| Crystal | Space group | System | measured | Method | Result |
|---|---|---|---|---|---|
| HfZrTi2Si8 | Amm2 | +2% biaxial strain in the (001) plane, other dimensions held | - | SCAN | calculated band gap 0.00 eV |
| EuGe2-type BaSi$_{2}$ | - | -3% (0001) biaxial strain | unstrained BaSi2 (P-3m1): volume 25.20 Å³/atom (diffraction) | r²SCAN | volume 24.5 Å³/atom |
| trigonal Zr$_{2}$SSe$_{2}$Te | P3m1, trigonal | - | - | DFT-LDA | density of states within about 0.2 eV of the Fermi level 0.432 states/eV per atom |
| tetragonal Au$_{7}$Fe | I4/mmm, tetragonal | uniaxially strained by +1% along [110] | - | PET-OMat-S (machine-learned potential) | volume 17.4 Å³/atom |